First-principles data

1. HfSiO4 in F-43m: SevenNet-l3i5 (machine-learned potential) volume per atom 23.4 Å3/atom [experimental value: HfSiO4 (I41/amd): volume = 10.73 Å³/atom (diffraction)]
2. zinc-blende CdO: PBEsol volume per atom 16.3 Å3/atom [experimental value: CdO (Fm-3m): volume = 12.94 Å³/atom (diffraction)]
3. Pb₃SSe₂ in P-3m1: optB86b-vdW volume per atom 28.2 Å3/atom
4. HfPtS4 in P2/m: optB88-vdW volume per atom 20.5 Å3/atom
5. FePt₂Ni in P4/mmm, -2% uniaxial strain parallel to [001]: SevenNet-0 (machine-learned potential) volume per atom 13.5 Å3/atom
6. Cs₂Pb₂Br₃Cl₃ in R-3m, under biaxial strain of +2% in the (0001) plane: PBEsol+D3(BJ) volume per atom 36.8 Å3/atom
7. Ge₅C₇ in Cm: PET-MAD-S 1.6 (machine-learned potential) volume per atom 11.3 Å3/atom
8. InGaN2 in P4/mmm: PET-MAD-S 1.6 (machine-learned potential) volume per atom 11.1 Å3/atom
9. GaAlN₂ in Pmn2₁, under biaxial strain of +1.6% in the (001) plane: SevenNet-0+D3(BJ) (machine-learned potential) volume per atom 11.2 Å3/atom
10. LuPb₂AsO₆ in P4/mmm, pressurized to 5 GPa: PBEsol volume per atom 12.9 Å3/atom
11. purple plague (AuAl₂), pressurized to 3 GPa: PBEsol volume per atom 17.6 Å3/atom [experimental value: AuAl2 (Fm-3m) at ambient pressure: volume = 18.00 Å³/atom (diffraction)]
12. stannite Cu₂ZnGeTe₄: PBEsol volume per atom 26.6 Å3/atom
13. Sr2TiHfO6 in P4/mmm: PET-OMAD-S+D3(BJ) (machine-learned potential) volume per atom 12.5 Å3/atom
14. Ge₅STe₄ in I4/mmm, pressurized to 1.5 GPa: PBE volume per atom 25.1 Å3/atom
15. gamma-InSe in R3m: PBE+D3(BJ) volume per atom 29.3 Å3/atom
16. SnGe3Se4 in C2/m, -1% biaxial strain in the (001) plane: WC volume per atom 23.1 Å3/atom
17. Ge₅SiN₈ in R-3m, under biaxial strain of -2% in the (10-10) plane: PBEsol volume per atom 9.4 Å3/atom
18. Zn₅Sn in R32, pressurized to 10 GPa: PBE volume per atom 16.0 Å3/atom
19. Ni₄As₃Bi in Pmm2: MACE-MPA-0 (machine-learned potential) volume per atom 15.8 Å3/atom
20. TlSnF₃ in Pm-3m: PBE volume per atom 20.9 Å3/atom
21. C15 ZrV₂, under biaxial strain of +0.5% in the (110) plane: PBEsol volume per atom 15.9 Å3/atom [experimental value: unstrained ZrV2 (Fd-3m): volume = 17.09 Å³/atom (diffraction)]
22. AlB₆As₇ in Fmm2: GFN1-xTB (tight binding) volume per atom 17.8 Å3/atom
23. monoclinic HfO2 in P21/c, at 12 GPa: SevenNet-l3i5 (machine-learned potential) volume per atom 10.9 Å3/atom [experimental value: HfO2 (P21/c) at ambient pressure: volume = 11.53 Å³/atom (diffraction)]
24. Sc₂BN₃ in C2/m: PBE volume per atom 10.7 Å3/atom
25. ErNiGa in Pnma: PBE volume per atom 17.6 Å3/atom
26. HgMgTe₂ in P6₃mc: PBE volume per atom 35.6 Å3/atom
27. Sr₂TiMnO₆ in P4/mmm, -1.2% uniaxial strain parallel to [110]: PET-OMat-S (machine-learned potential) (remark: not the ground state) volume per atom 11.9 Å3/atom
28. Ga4Se3S in P3m1: PBE+D3(BJ) volume per atom 23.8 Å3/atom
29. AlGaV2Se8 in C2, -1.5% biaxial strain in the (001) plane: PBEsol volume per atom 24.7 Å3/atom
30. Pb₅Ge₂Si₅ in P3m1, pressurized to 8 GPa: MACE-MPA-0 (machine-learned potential) volume per atom 24.4 Å3/atom
31. Cd₂SeTe in R3m, under biaxial strain of -2% in the (0001) plane: PBEsol volume per atom 30.5 Å3/atom
32. inverse Heusler Mn₂CoSb: MACE-MPA-0 (machine-learned potential) volume per atom 13.7 Å3/atom